β-AlNi, (101) slab, slab thickness = 12.2 Å by DFT-PBEsol → theoretical band gap 0.00 eV [experiment: bulk AlNi (CsCl structure, Pm-3m): band gap 0 eV (metallic, no gap)]
ordered MgHf0.5Zr0.5O3 (space group R3, #146) by DFT-r2SCAN → theoretical band gap 5.30 eV
Pt3Pa (space group P63/mmc, #194), (0001) slab, slab thickness = 10.1 Å by DFT-r2SCAN → theoretical band gap 0.00 eV
chalcopyrite GaLiTe2 (space group I-42d, #122) by GLLB-SC → theoretical band gap 2.67 eV [experiment: band gap 2.41 eV]
KSbSe2 (space group P2/c, #13) by DFT-PBE → theoretical band gap 1.12 eV
VNbLi2F6 (space group R3, #146) by PBEsol+U (remark: doubtful: the gap is so narrow that the bands may be crossed or inverted) → theoretical band gap 0.12 eV
BiSbI6 (space group P312), sheet, 1 layer by DFT (LDA) → theoretical band gap 2.21 eV
Si by DFT-HSE06 → theoretical band gap 1.16 eV [experiment: band gap 1.12 eV (diamond cubic, 300 K, absorptance spectroscopy with Tauc analysis)]
B3P2Sb (space group I-4m2) by HSE06@PBE → theoretical band gap 1.11 eV
BiSbSe2I2 (space group P21/m, #11), freestanding sheet, number of layers: 1 by PBE+D3(BJ) → theoretical band gap 1.33 eV
ordered Ge0.5Si0.5O2 (space group C2221, #20) by HSE06@PBE → theoretical band gap 6.12 eV
cubic BaF2 (space group Fm-3m, #225), (111) slab, slab thickness = 18.0 Å by DFT-PBE → theoretical band gap 6.11 eV [experiment: bulk BaF2 (Fm-3m): band gap 10.5 eV]
Ga2InAl3N6 (space group P1, #1) by DFT (LDA) → theoretical band gap 2.53 eV
Au, (110) film, about 13 Å thick, with Pt for the outermost Au by DFT-PBEsol → theoretical band gap 0.00 eV
GeBiSbTe4 (space group C2/m) by LAK → theoretical band gap 0.00 eV [experiment: GeBiSbTe4 (trigonal, R-3m): band gap 0.2 eV]
InTe (space group R3m, #160), freestanding sheet, 3-layer-thick film by HSE06@PBE → theoretical band gap 1.15 eV [experiment: InTe (P63/mmc): band gap 2.1 eV (film, 1 layer, scanning tunnelling spectroscopy)]
ZrO2, (010)-oriented film, thickness ≈ 8 Å by HSE06@PBE → theoretical band gap 3.56 eV
ZrSiN2F2, (010)-oriented film, film thickness ~7 Å, plane indexed on the ordered lattice, Br replacing the outermost F atoms by HSE06@PBE → theoretical band gap 4.29 eV
ordered Sn0.5Si0.5O2 (space group Immm, #71) by DFT-HSE06 → theoretical band gap 3.76 eV
BN (space group P-6m2, #187), freestanding sheet, 3-layer-thick film by WC → theoretical band gap 4.35 eV [experiment: BN (P-6m2): optical gap 5.83 eV (film, 1 layer, UV-vis absorption)]
ordered Cd0.75Zn0.25S0.5Se0.5 (space group Cm, #8), (010) slab, slab thickness = 10.4 Å by HSE06@PBE → theoretical band gap 2.27 eV
vacancy-ordered double perovskite Cs2TeCl6, (111) slab, slab thickness = 18.7 Å by DFT-HSE06 → theoretical band gap 3.64 eV [experiment: bulk Cs2TeCl6 (Fm-3m): optical gap 3.15 eV (powder, 300 K, UV-vis absorption)]
HfLi2O3 (space group C2/c, #15) by HSE06@PBE → theoretical band gap 6.25 eV
ordered Ga0.5Al0.5P0.5As0.5 (space group P3m1, #156), (11-20) slab, slab thickness = 7.9 Å by DFT-PBEsol → theoretical band gap 1.58 eV